orthorhombic Ba2CdGeO5 in #25 by MACE-MPA-0 (machine-learned potential) -> lowest zone-centre optic mode frequency (negative when imaginary) -297.9 cm^-1
rhombohedral Mg2Zn3S4Se in #160 by PET-MAD-S 1.6 (machine-learned potential) -> E_form -1.24 eV per atom
tetragonal Cu2MnHfF8 in #82 by DFT-r2SCAN -> total magnetic moment per atom 0.42 μ_B/atom
trigonal MgZn2O3 in #156, +1.5% (0001) biaxial strain by HSE06@PBE -> theoretical band gap 2.90 eV; vs experimental value: MgZn2O3 (alloy, P63mc): band gap 3.99 eV (film, optical transmission)
orthorhombic SrCdAsBr in #25 by DFT-PBEsol -> crystal density 4.949 g cm⁻³, average nearest-neighbor distance 2.830 Å, unit-cell parameter a 4.522 Å, b-axis lattice constant 6.046 Å, c-axis length 4.355 Å, ⟨d⟩ from the Br site to its 4 NNs 3.139 Å
monoclinic Sn2GeSi3N8 in #6 by SevenNet-0 (machine-learned potential) -> Debye temperature ΘD from the average sound velocity 500.1 K
InB2N3 in Fmm2 by HSE06@PBE -> theoretical band gap 3.23 eV
tetragonal MnFeNi6 in #123 by DFT-PBEsol -> N(E) within ~0.2 eV of EF 0.723 states/eV per atom, spin polarization near the Fermi level -34.85 %, highest spin magnetic moment among all atomic sites 3.129 μB
rhombohedral CaAl2HfO6 in #155 by SCAN -> theoretical band gap 4.28 eV
hexagonal ScB2As3 in #187 by PBE+D3(BJ) -> theoretical band gap 0.00 eV
orthorhombic BaLaLi10 in #47, with the lattice vectors of BaLaAg10 by DFT-PBEsol -> N(E) within ~0.4 eV of EF 0.845 states/eV per atom
monoclinic Li2PbO2 in #15 by WC -> VRH shear modulus G 12.13 GPa, VRH Young's modulus 33.15 GPa, Poisson's ratio (Voigt–Reuss–Hill average) 0.366, polycrystalline longitudinal sound velocity 3.164 km s⁻¹, transverse elastic wave velocity in the polycrystal 1.453 km s⁻¹
MgZn3O4 in Pmm2, +0.8% uniaxial strain along [100] by PBE+U -> strain energy 0.265 meV atom⁻¹, longitudinal stress in uniaxial tension (+) or compression (−) 1.047 GPa
rhombohedral Mg2LaTaO6 in #148, +1% (0001) biaxial strain by MACE-MPA-0 (machine-learned potential) -> strain energy 2.618 meV atom⁻¹, direction-averaged in-plane stress σip (positive for tension) 3.140 GPa
cubic TiNbCo4 in #216 by TPSS (remark: doubtful: it includes the strain energy of another functional's geometry) -> E_form -0.22 eV per atom
Na5Sr2Bi3 in I4/mmm by DFT-r2SCAN -> E_form -0.66 eV per atom